Calculations on KHBr2 (C2/c) with DFT (PBEsol) yield a volume per atom of 30.6 Å³ per atom. Calculations on rhombohedral ordered MgSe₀.₅Te₀.₅ (R3̄m) ((0001) plane strained biaxially by -0.8%) with PET-OMAD-S (machine-learned potential) yield a volume per atom of 22.7 Å³ per atom. With AM05, we obtain for Ba2Nb2O7 (C2/m) (at 16 GPa) a volume per atom of 13.4 Å³ per atom. Calculations on trigonal ZrTiSnS₆ (P3m1) with rVV10 yield a volume per atom of 22.1 Å³ per atom. With HSE06 hybrid DFT, we obtain for monoclinic CrAu₄ (C2/m) ((001) plane strained biaxially by +1.5%) a volume per atom of 17.5 Å³ per atom. With r²SCAN+rVV10, we obtain for La2Co2PbSi (P4mm) a volume per atom of 22.7 Å³ per atom. With HSE12s, we obtain for Zr6Al3CN2 (C2/m) a volume per atom of 16.5 Å³ per atom. With r²SCAN+rVV10, we obtain for cubic ordered Hf₀.₅Ti₀.₅Fe₂ (F4̄3m) (remark: doubtful) a volume per atom of 13.7 Å³ per atom. With vdW-DF3-opt1, we obtain for HgMoO4 (C2/c) (+1.2% biaxial strain in the (100) plane) a volume per atom of 13.8 Å³ per atom. In the lab, unstrained HgMoO4 (C2/c) shows a volume of 13.58 Å³/atom (diffraction). Calculations on chalcopyrite magnesium silicon nitride ((001) plane strained biaxially by +2%) with vdW-DF2 yield a volume per atom of 11.2 Å³ per atom. With DFT (PBEsol), we obtain for Heusler MnCo2Si (Fm-3m) (+4.5% biaxial strain in the (110) plane) a volume per atom of 11.4 Å³ per atom. In the lab, unstrained MnCo2Si (Fm-3m) shows a volume of 11.09 Å³/atom (diffraction). With HSE06 hybrid DFT, we obtain for L12 titanium trialuminide a volume per atom of 15.5 Å³ per atom. Calculations on rhombohedral BaPdCdGa (R3m) ([0001] axis strained uniaxially by +2%) with DFT (PBEsol) yield a volume per atom of 25.8 Å³ per atom. Calculations on orthorhombic Sr₂Mg₂PdPtSi₄ (C222) ((100) plane strained biaxially by +0.75%) with r2SCAN meta-GGA yield a volume per atom of 19.8 Å³ per atom. With SevenNet-0 (machine-learned potential), we obtain for tetragonal PrNiSi (P4/nmm) a volume per atom of 19.5 Å³ per atom. With DFT (PBEsol), we obtain for hexagonal NaBeAs (P6̄m2) a volume per atom of 18.9 Å³ per atom. Experimentally, NaBeAs (P63/mmc) has a volume of 18.85 Å³/atom (diffraction). Calculations on SiGe (P-6m2) (at 1.5 GPa) with GFN1-xTB (tight binding) yield a volume per atom of 22.8 Å³ per atom. Calculations on orthorhombic Ta₂MnVPt₄ (Cmmm) with r2SCAN meta-GGA yield a volume per atom of 15.2 Å³ per atom. Calculations on orthorhombic ordered Ba₂Sb₀.₅P₀.₅ (Cmcm) with r²SCAN+SOC yield a volume per atom of 39.8 Å³ per atom. Calculations on tetragonal HfOTe (P4/nmm) with DFT (PBEsol) yield a volume per atom of 19.1 Å³ per atom. Calculations on orthorhombic ZrCu₂Ni₂Ga (Imm2) ((001) plane strained biaxially by +0.5%) with r2SCAN meta-GGA yield a volume per atom of 13.2 Å³ per atom. With r²SCAN+D4, we obtain for rhombohedral Hg₂Be₃S₅ (R3m) a volume per atom of 18.3 Å³ per atom. Calculations on tetragonal Hf₃TaNb₂Au₂ (I4mm) with r2SCAN meta-GGA yield a volume per atom of 19.0 Å³ per atom. Calculations on Na3LuCl6 (R3) with WC yield a volume per atom of 25.8 Å³ per atom.